DFT results

Calculations on LaTa2Ir2 (I4/mmm) with PET-MAD-S 1.6 (machine-learned potential) yield an E_form of -0.6 eV per atom.
With MS-PBEl, we obtain for YTeH (P-6m2) an atomic volume of 20 Å³ per atom.
Calculations on Na2MgGeSe4 (I-4) (under 1 GPa) with WC (remark: doubtful: it relaxed to a cell whose proportions differ from the given one's by over 8%) yield a computed band gap Eg of 1.8 eV.
Calculations on orthorhombic SiS2 (Ibam) (+3% uniaxial strain parallel to [100]) with rVV10 (remark: doubtful: it relaxed to a cell whose proportions differ from the given one's by over 8%) yield an atomic volume of 25 Å³ per atom. In experiments on unstrained SiS2 (Ibam), the volume is 24.96 Å³/atom (diffraction).
Calculations on Ag2HgGeSSe3 (Cm) with PET-OMat-S (machine-learned potential) yield an E_form of -0.2 eV per atom.
Calculations on SrCuBiF (P4/nmm) with DFT-LDA (remark: doubtful: it includes the strain energy of another functional's geometry) yield an E_form of -1.7 eV per atom.
Calculations on zinc-blende CdTe (F-43m) with DFT-LDA yield a computed minimum direct band gap of 0.405 eV. As measured, it has a band gap of 1.44 eV (β, 300 K).
Calculations on Fe2Co2PtNi (P4/mmm) with HSEsol yield a lowest zone-centre optic mode frequency (negative when imaginary) of 111.8 cm^-1.